| Compound | Space group | System | Theory | Remark | Result | expt. |
|---|---|---|---|---|---|---|
| monoclinic Os2Mn8SiGe | C2/m | - | PBEsol+DMFT | - | calculated energy gap 0.00 eV | - |
| cubic CdLiRb2F6 | Fm-3m | Li_Cd^0, vs. pure elements, 40 atoms/cell | SevenNet-l3i5 (machine-learned potential) | - | formation enthalpy 1.31 eV | - |
| monoclinic ordered GaAs0.25Sb0.75 | Cm | Al_Ga (site 2 of 6), 6.25% Al-doped | GW (G0W0@r²SCAN) | - | calculated max. energy gap near EF 0.694 eV; calculated energy of the lowest unoccupied state relative to the highest occupied state 0.694 eV | undoped GaAs0.25Sb0.75 (alloy, F-43m): band gap = 0.68 eV (polycrystal, 300 K, optical) |
| monoclinic Ge2SbS3 | P21/m | 2D sheet, N = 2 layers | r²SCAN+rVV10 | - | E_vac − EF 5.23 eV | - |
| hexagonal titanium diboride | - | Pb_Ti, 12.5% Pb-doped | r²SCAN | - | lattice parameter a 3.035 Å; c-axis lattice parameter 3.415 Å; average bond length at the dopant site (12 nearest neighbors) 2.561 Å; per-atom volume change ΔV/V0 6.725 % | - |
| tetragonal Cd4ZnSe4S | I-4 | - | PET-MAD-S 1.6 (machine-learned potential) | - | Hill shear modulus 17.85 GPa; E_Hill 48.14 GPa; second-order elastic constant C11 72.09 GPa; second-order elastic constant C12 40.57 GPa; second-order elastic constant C13 46.24 GPa; second-order elastic constant C33 66.99 GPa | - |
| 1T-hafnium(IV) selenide | P-3m1 | - | HSE | - | calculated max. energy gap near EF 1.157 eV; calculated energy of the lowest unoccupied state relative to the highest occupied state 1.157 eV | band gap = 1.13 eV (1T octahedral layered) |
| cubic AlLiSi | F-43m | Sb_Si, 1/16 substitution | HSE | - | calculated max. energy gap near EF 0.275 eV; calculated energy of the lowest unoccupied state relative to the highest occupied state 0.000 eV | - |
| (100)-oriented monoclinic Ta4CS5 surface | C2/m | 7.3-Å-thick slab | MS1 | - | calculated energy gap 0.00 eV | - |
| Cu3SbTe4 | I-42m | (100) surface, 9.0 Å film | GGA-PBEsol | - | E_vac − EF 4.90 eV | - |
| monoclinic ordered HfS1.5Te0.5 | Pm | 2D sheet, N = 2 layers | HSE06+D3 | doubtful | VBM depth below vacuum 5.30 eV | - |
| rhombohedral lead(II) zirconate (PbZrO3) | R-3c | - | HSE | - | calculated energy gap 3.83 eV | - |